MACE-MPA-0 (machine-learned potential) run on La3PrO4Cl4 [I4mm] finished: V/N = 19.4 A^3/atom
DFT-LDA run on Ti [Fm-3m] finished: bulk modulus B = 124 GPa [measured: Ti (P63/mmc): bulk modulus = 105.1 GPa (isothermal)]
LAK run on HgS [P63mc], +3.38% shear strain between [11-20] and [1-100] finished: E(ε) − E(0) = 1.177 meV atom⁻¹, tangential stress = 0.465 GPa
r²SCAN run on Cs3LuBr6 [Fm-3m], at a pressure of 0.5 GPa finished: CBM effective mass = 0.39 mₑ
GGA-PBE run on copper gallium ditelluride (CuGaTe2) [R3m] finished: heat of formation = -0.17 eV/atom [measured: CuGaTe2 (I-42d): formation enthalpy = -168.2 kJ/mol]
DFT-LDA run on SrMg2Pb [P4/mmm] (remark: doubtful: it includes the strain energy of another functional's geometry) finished: heat of formation = -0.12 eV/atom
GGA-PBE run on InAlO3 [R3c], +1% equibiaxial strain in (0001) finished: V/N = 10.7 A^3/atom
HSE run on Au4V2O7 [P-3m1] finished: theoretical energy band gap = 0.00 eV
GGA-PBE run on CsInHf2O6 [P4/mmm], at a pressure of 9 GPa finished: unit-cell parameter a = 4.092 angstrom, unit-cell parameter c = 8.071 angstrom, theoretical density = 8.610 g/cm³, average nearest-neighbor distance = 2.177 angstrom, distance from oxygen to the closest atom in its first coordination shell = 1.967 angstrom, longest O bond length in the first coordination shell = 2.068 angstrom
GW (G0W0 from PBE) run on wurtzite zinc monoselenide finished: theoretical energy band gap = 2.15 eV [measured: band gap = 2.8 eV (wurtzite, 300 K, direct)]
SevenNet-0 (machine-learned potential) run on HfZrGe2O8 [I-4], -1.5% equibiaxial strain in (001) finished: E(ε) − E(0) = 6.323 meV atom⁻¹, average in-plane normal stress (+ tensile, − compressive) = -6.422 GPa
GGA-PBEsol run on PtCo3SiGe3 [Pm] finished: mean Co-site bond distance (CN = 10) = 2.558 angstrom
GGA-PBEsol run on SnGeSi6 [Pm], +1.5% uniaxial strain along [010], other dimensions held (remark: doubtful: the gap is so narrow that the bands may be inverted) finished: CBM effective mass = 0.25 mₑ
MACE-MPA-0+D3(BJ) (machine-learned potential) run on trigonal Se [P3221], -0.5% biaxial strain in the (0001) plane (remark: doubtful: it relaxed to a cell whose proportions differ from the given one's by over 8%) finished: V/N = 28.5 A^3/atom [measured: unstrained Se (P3121): volume = 27.26 Å³/atom (diffraction)]
GGA-PBEsol run on ThCo3 [R-3m] finished: unit-cell parameter a = 4.889 angstrom, unit-cell parameter c = 24.49 angstrom, theoretical density = 12.05 g/cm³, average nearest-neighbor distance = 2.520 angstrom, distance from thorium to the closest atom in its first coordination shell = 2.823 angstrom, longest Th bond length in the first coordination shell = 3.371 angstrom [measured: a = 5.03, c = 24.54 Å (rhombohedral)]
DFT-LDA run on Nb4Te3SSe4, sheet, +3.2% uniaxial strain along a shortest lattice vector, other dimensions held finished: E(ε) − E(0) = 6.928 meV atom⁻¹, σ2D (uniaxial, tensile positive) = 2.232 N/m
GGA-PBEsol run on MgZnGe2O6 [R3], -0.8% uniaxial strain along [0001] finished: average strain perpendicular to the loading direction = 0.157 %
r2SCAN+rVV10 run on Mg2AuAg [Fm-3m] finished: theoretical energy band gap = 0.00 eV
HSE06@PBE run on MoTe2, sheet finished: valence band maximum below the vacuum level = 4.94 eV
rev-vdW-DF2 run on ordered Si2.5Ge0.5C2 [R3m] finished: V/N = 12.7 A^3/atom
DFT-LDA run on copper cobalt tin sulphide (Cu2CoSnS4) [Fmm2], +2% uniaxial strain parallel to [010] finished: largest on-site spin moment = 1.942 μB
PBE+U run on Co5CdO8 [F-43m] finished: unit-cell parameter a = 8.299 angstrom
GGA-PBEsol run on ordered Ta0.5Nb0.5Co2 [P-6m2], -1% equibiaxial strain in (0001) finished: V/N = 12.0 A^3/atom
GFN1-xTB (tight binding) run on ordered W0.5Mo0.5Se2, two-dimensional (2D) nanosheet finished: CBM effective mass = 0.58 mₑ
RPBE run on moly disulfide (MoS2), two-dimensional (2D) nanosheet, -1.2% equibiaxial in-plane strain (remark: doubtful) finished: directionally averaged hole effective mass (harmonic mean) = 0.600 mₑ
PBE+D3(BJ) run on TaReS2Te2 [P3m1], +1.5% equibiaxial strain in (0001), other strain components zero finished: theoretical energy band gap = 0.00 eV
GGA-PBEsol run on FeCoPdNi [Pmmm], +3% biaxial strain in the (100) plane finished: net magnetic moment μ = 1.39 μ_B/atom [measured: unstrained Fe0.25Co0.25Ni0.25Pd0.25 (alloy, Fm-3m): saturation moment per atom = 1.458 μB (50 K, isothermal magnetization curve)]
Tersoff (force field) run on ordered Si0.125Ge0.875 [P-43m], +0.8% equibiaxial strain in (111) finished: V/N = 22.6 A^3/atom
GGA-PBE run on Ca2ZrTiO6 [R3m] (remark: doubtful: it includes the strain energy of another functional's geometry) finished: E − E(P4/mmm) = -38.89 meV atom⁻¹
PET-OMat-S (machine-learned potential) run on MnFeCoNi5 [Pmm2] finished: bulk modulus B = 174 GPa
vdW-DF-cx run on Sc5Al2P7 [C2/m] finished: D(E) averaged from about 0.4 eV below to about 0.4 eV above EF = 0.164 states/eV per atom
HSE run on ordered Hf0.5Ti0.5O2 [P21] finished: theoretical energy band gap = 4.03 eV [measured: Hf0.5Ti0.5O2 (orthorhombic, Pbcn): optical gap = 3.42 eV (nanostructure, nanocrystalline sputtered film, allowed indirect transition, optical transmission)]